DFT results

According to PET-MAD-S 1.6+D3(BJ) (machine-learned potential), a free-standing 2D crystal of ScSbSeTe2 (-1% uniaxial strain along a shortest lattice vector) has an energy relative to the unstrained cell of 0.540 meV/atom and a uniaxial stress, positive in tension of -0.628 N/m.
According to mBJ, trigonal ordered Mg0.25Zn0.75O in P3m1, No. 156 has a theoretical smallest direct gap of 2.975 eV. Experiment gives Mg0.25Zn0.75O (alloy, wurtzite, P63mc) a band gap of 3.8 eV (film, 300 K, optical absorption).
According to GGA-PBEsol, a free-standing 2D crystal of PbTe has a mean in-plane Young's modulus of the sheet of 47.72 N/m.
At the WC level, tetragonal Zr4CAs4 in I4/mmm, No. 139 shows a theoretical band gap of 0.00 eV.
At the MACE-MPA-0 (machine-learned potential) level, tetragonal YBiO2Te in I4mm, No. 107 shows a bulk modulus of 77 GPa.
According to PET-OMat-S (machine-learned potential), orthorhombic MgSiN2 (-2% uniaxial strain along [100]) has a volume of 10.7 Å³/atom.
According to PBE+U, orthorhombic CaMn3Pt4O12 in Immm, No. 71 has a volume of 11.6 Å³/atom.
According to MACE-MPA-0+D3(BJ) (machine-learned potential), tetragonal ordered In0.5Al0.5N in P-4m2, No. 115 has a formation energy of -0.75 eV/atom.
At the LAK level, orthorhombic MgCuPCl in Pmm2, No. 25 (+0.75% uniaxial strain along [100]) shows a density of states within about 0.2 eV of the Fermi level of 0.226 states/eV per atom and a mean Fermi velocity of 4.870 10⁵ m/s.
At the GGA-PBE level, trigonal ordered CdS0.125Se0.5Te0.375 in P3m1, No. 156 (+1% biaxial strain in the (0001) plane) shows a lattice constant a of 4.517 Å, a lattice constant c of 29.00 Å, a density of 5.281 g/cm³, a mean distance to the nearest neighbour of 2.714 Å, a shortest distance from Cd to its first shell of neighbours of 2.571 Å and a longest distance from Cd to its first shell of neighbours of 2.871 Å.
According to r²SCAN, monoclinic ordered Si0.25Ge1.75Mo in Pm, No. 6 (+1% biaxial strain in the (001) plane) has a density of states within about 0.4 eV of the Fermi level of 0.120 states/eV per atom, an energy relative to the unstrained cell of 3.433 meV/atom and a mean in-plane stress, positive in tension of 3.495 GPa.
According to GGA-PBE, rocksalt EuS (+0.8% uniaxial strain along [111]) has a theoretical band gap of 0.00 eV. In experiments on unstrained EuS (Fm-3m), the optical gap is 1.64 eV (at an unstated temperature, by optical absorption).